DFT results

MACE-MPA-0 (machine-learned potential) gives Ba2NiCu (Amm2) (remark: doubtful: it relaxed to a cell whose proportions differ from the given one's by over 8%) a ΔE$_f$ of 0.02 eV/atom.
HSE06+BSE predicts that LuAlO$_3$ (lutetium orthoaluminate) (P2$_1$/m) has a refractive index at 589 nm including excitonic effects of 1.833. In experiments on LuAlO3 (Pnma), the refractive index is 1.94 (298 K, Ce-activated).
rVV10 predicts that TiNbNi$_2$Zn$_2$ (P$\bar{3}$m1) (under 20 GPa) (remark: doubtful) has a density of states N(E) averaged over approximately E$_F$ ± 0.2 eV of 0.403 states/eV per atom.
vdW-DF3-opt2 predicts that Ir$_2$Hg$_5$ (C2/m) has an atomic volume of 22.4 Å3/atom.
PBEsol gives Ca$_3$MgTe$_4$ (P$\bar{4}$3m) a ΔE$_f$ of -1.19 eV/atom.
BEEF-vdW gives NiWS$_4$ (P2/c) a ΔE$_f$ of -0.32 eV/atom.
GAM gives KInSi (P-6m2) an atomic volume of 32.8 Å3/atom.
SCAN predicts that zircon-type LuVO4 (I41/amd) has a calculated energy gap of 3.42 eV. As measured, it has a band gap of 3.87 eV (luminescence excitation spectra).